KLi3GeO4 (P-1): calculated and measured properties

### Volume
| source | value | notes |
|---|---|---|
| DFT (r2SCAN) | 11.37 Å³/atom | calculated |
| experiment | 11.56 Å³/atom | diffraction |